{"formula": "monoclinic Y₂P₄O₁₃", "sg": "C2/c", "xc": "DD-r2SCANH with spin-orbit coupling", "DD-r²SCANH direct–fundamental gap difference E_g,dir − E_g [eV]": 0.00}
{"formula": "rhombohedral LaGdO₂(10-14)", "sg": "R-3m", "xc": "the study of adsorption in HSE06+D4 (starting from r2SCAN's structures)", "adsorption energy E_ads of OH calculated using HSE06 with the D4 dispersion correction [eV]": -1.99}
{"formula": "tetragonal ordered TlIn₀.₅Ga₀.₅Te₂", "sg": "I-42m", "xc": "r2SCAN+rVV10", "incompressibility [GPa]": 28}
{"formula": "orthorhombic Cs₂Hg₃Se₄", "sg": "Ibam", "xc": "r2SCAN+rVV10", "lowest E_f (antisite pair) [eV]": 1.53}
{"formula": "monoclinic Ni₇CrTa₁₆O₄₈", "sg": "C2/m", "xc": "r2SCAN+U", "remark": "the magnetic order is undecided", "net magnetization [Bohr magnetons per atom]": 0.03}
{"formula": "monoclinic GaV₂O₆", "sg": "Cm", "xc": "r2SCAN+U", "remark": "the magnetic order is undecided", "maximum magnetic moment on an individual atom [μ_B]": 0.69, "μ_0M [T]": 0.10, "magnetic energy difference ΔE = E_other − E_FM (lowest-energy other order) [meV per magnetic atom]": 0.0}
{"formula": "orthorhombic NiVTe₂", "sg": "Pmna", "xc": "r2SCAN+rVV10", "maximum magnetic moment on an individual atom [μ_B]": 1.73, "μ_0M [T]": 0.00, "magnitude of the spin polarisation of the Fermi-level density of states [%]": 0.00, "magnetic energy difference ΔE = E_other − E_FM (lowest-energy other order) [meV per magnetic atom]": -49}
{"formula": "trigonal CaGa₂Se₄", "sg": "P-3m1", "xc": "r2SCAN+rVV10", "net magnetization [Bohr magnetons per atom]": 0.00}
{"formula": "wurtz-stannite Cu₂CdSnS₄", "xc": "HSE06", "calculated smallest direct band-gap energy E_g,dir [eV]": 1.14, "observed": "Cu2CdSnS4 (I-42m): band gap 1.38 eV"}
{"formula": "orthorhombic Zr₃InN(010)", "sg": "Cmcm", "xc": "r²SCAN", "work function φ [eV]": 3.95}
{"formula": "orthorhombic Ir₃Si₄", "sg": "Pnma", "xc": "r²SCAN", "shear modulus [GPa]": 109, "tensile modulus [GPa]": 281}
{"formula": "rhombohedral Ba₂₄Bi₁₅TaO₆₄", "sg": "R3m", "xc": "r²SCAN", "formation energy per atom [eV atom⁻¹]": -2.00}
{"formula": "orthorhombic Ca₅Sn₂As₆", "sg": "Pbam", "xc": "derived from HSE06, and from the study of doping limits (r2SCAN+rVV10, against HSE06's band edges)", "width of the Fermi-level window between the doping limits [eV]": 1.64}
{"formula": "geikielite (MgTiO3)", "sg": "R-3", "xc": "HSEsol", "calculated smallest direct band-gap energy E_g,dir [eV]": 5.42, "D_calc [g/cm3]": 4.00, "energy relative to competing phases [meV atom⁻¹]": -18, "observed": "band gap 3.7 eV (298 K), density 3.85 g/cm³ (hexagonal, 298 K)"}
{"formula": "orthorhombic Gd₃Pd₂", "sg": "Pbam", "xc": "r²SCAN", "remark": "23% if the elements aren't told apart", "Wulff area fraction of the main facet family [%]": 17.1}
{"formula": "monoclinic Rh₂InTe(010)", "sg": "P2₁/c", "xc": "r²SCAN", "work function φ [eV]": 4.42}